Calculated properties

With r2SCAN, we obtain for Rh3Pt5 (I-4m2) a theoretical E_gap of 0.00 eV. Calculations on Ru4PtNi (Pm) with SG4 yield a density of electronic states g(E) within roughly 0.4 eV on either side of the Fermi level of 1.180 states/eV per atom. Calculations on RbErS2 (R-3m) (-1% uniaxial deformation along [1-100]) with PBEsol yield a largest local magnetic moment (spin contribution) of 2.731 μ_B, an E_strain of -8.972 meV per atom and a tension-positive uniaxial stress of -0.172 GPa. With PBEsol+DMFT, we obtain for ordered SnVS0.5Se3.5 (P3m1) a theoretical E_gap of 0.00 eV. Calculations on Co5Ir (P4/mmm) (ε_biax = -0.5% in the (001) plane) with PBEsol+SOC yield a density of electronic states g(E) within roughly 0.2 eV on either side of the Fermi level of 1.303 states/eV per atom, a largest local magnetic moment (spin contribution) of 1.653 μ_B and a maximum absolute m_orb over all atomic sites of 0.066 μ_B. With PBEsol, we obtain for HfNiAl (P-62m) (-1.2% uniaxial deformation along [1-100]) (remark: doubtful) an E_strain of 0.884 meV per atom. With r2SCAN, we obtain for Al4SiO8 (C2/m) (ε_biax = -1.2% in the (001) plane) a hole effective mass mh* harmonically averaged over directions of 5.979 mₑ, an E_strain of 3.950 meV per atom and an average in-plane stress (σxx + σyy)/2 (tensile > 0) of -5.173 GPa. With M11, we obtain for Na2Se (Pn-3m) (lattice fixed to that of Ag2Se) a theoretical E_gap of 6.86 eV. Experimentally, unstrained Bi2Te3 (R-3m) has a volume of 33.95 Å³/atom (diffraction). Calculations on rhombohedral Bi2Te3 (R-3m) (+2.4% uniaxial deformation along [0001]) with r²SCAN+D3(BJ) yield an average volume per atom of 35.5 Å^3/atom. Calculations on AgCdHgBSe4 (I-4) (+2% uniaxial deformation along [100]) with TASK yield a theoretical Eg (direct) of 0.751 eV. Calculations on CrAl3 (I4/mmm) (-2% uniaxial strain along [001]) with r2SCAN (remark: not the ground state; doubtful) yield an average volume per atom of 14.6 Å^3/atom. Calculations on Ni3AgSn3 (Cm) with HSE06 yield a formation enthalpy of -0.11 eV/atom. With LDA, we obtain for CrSi2 (Fddd) (+2.25% shear, axes [010] and [100]) an E_strain of 3.175 meV per atom and a shear stress component of 3.969 GPa. With vdW-DF2, we obtain for RhNiPd4 (Amm2) an average volume per atom of 16.1 Å^3/atom. Calculations on Ti3Mo2Cu (P4/mmm) with r²SCAN+SOC yield a theoretical E_gap of 0.00 eV. Calculations on Ag3AsO3 (R3c) (ε_biax = -0.75% in the (0001) plane) with LDA yield an electron band mass of 1.06 mₑ. With HSE06, we obtain for Y5Cu4Al (P4/mmm) a density of electronic states g(E) within roughly 0.2 eV on either side of the Fermi level of 0.502 states/eV per atom. With PBEsol, we obtain for GaSbO4 (Pnc2) (remark: doubtful) a static relative permittivity of 13.7. With LDA, we obtain for WIrCoCu (F-43m) a density of electronic states g(E) within roughly 0.2 eV on either side of the Fermi level of 0.750 states/eV per atom, an avg. Fermi velocity vF of 2.433 10⁵ m/s, a degree of spin polarisation around EF of 23.09 % and a largest local magnetic moment (spin contribution) of 0.803 μ_B. With SCAN, we obtain for Ta3Pd (Cmmm) (remark: doubtful: it includes the strain energy of another functional's geometry) a formation enthalpy of -0.17 eV/atom. With LDA (VWN), we obtain for AgSbSe2 (R-3m) a density of electronic states g(E) within roughly 0.2 eV on either side of the Fermi level of 0.158 states/eV per atom and an avg. Fermi velocity vF of 4.922 10⁵ m/s. Calculations on PtPd2Cu (P4/mmm) with HSE06 yield a frequency of the lowest Γ-point optical mode (negative values denote imaginary frequencies) of 132.0 cm⁻¹. Calculations on RhCu2Al4 (Cmmm) with rSCAN yield a density of electronic states g(E) within roughly 0.2 eV on either side of the Fermi level of 0.229 states/eV per atom. With optPBE-vdW, we obtain for Hf2CoNiSi2Ge2 (P1) (P1 order with 38% unlike pairs) a density of electronic states g(E) within roughly 0.4 eV on either side of the Fermi level of 0.390 states/eV per atom. Calculations on C18H10Cl2O2S2 (P21/c) with HSE06+D3(BJ) yield an electron band mass of 1.72 mₑ. With PET-OMAD-S (machine-learned potential), we obtain for Zn2Sb2O7 (C2/m) an average volume per atom of 14.4 Å^3/atom. Experimentally, unstrained C10H14O4Pt (P-1) has a volume of 9.54 Å³/atom (200 K, diffraction). Calculations on C10H14O4Pt (P-1) (ε_biax = -0.5% in the (001) plane) with r²SCAN+rVV10 yield an average volume per atom of 8.9 Å^3/atom. Calculations on NiAg2Al3 (P3m1) with MACE-MPA-0 (machine-learned potential) (remark: without LO-TO splitting) yield a highest-frequency Γ mode without LO–TO splitting of 302 cm⁻¹. Calculations on CoIrNi2Cu2 (C2/m) with PBEsol+SOC yield a magnetization M of 0.46 μB/atom. With r2SCAN, we obtain for Pb2SnTi3O9 (P4/mmm) (at 6 GPa) a lattice constant a of 3.895 Å, a unit-cell edge length c of 11.68 Å, a mass per unit volume of 7.689 g/cm^3, a mean nearest-neighbor separation of 2.106 Å, a d_min(Ti–first shell) of 1.935 Å and a longest center-to-vertex distance in the Ti coordination polyhedron of 1.954 Å. With MACE-MPA-0 (machine-learned potential), we obtain for InAl2 (I4/mmm) a Hill shear modulus of 9.44 GPa, an E_Hill of 26.59 GPa, a single-crystal elastic constant C11 of 59.43 GPa, a single-crystal elastic constant C12 of 43.50 GPa, a single-crystal elastic constant C13 of 40.96 GPa and a single-crystal elastic constant C33 of 64.60 GPa. Calculations on Zr2NbSb (P4/mmm) with PBEsol (remark: without LO-TO splitting) yield a highest-frequency Γ mode without LO–TO splitting of 213 cm⁻¹.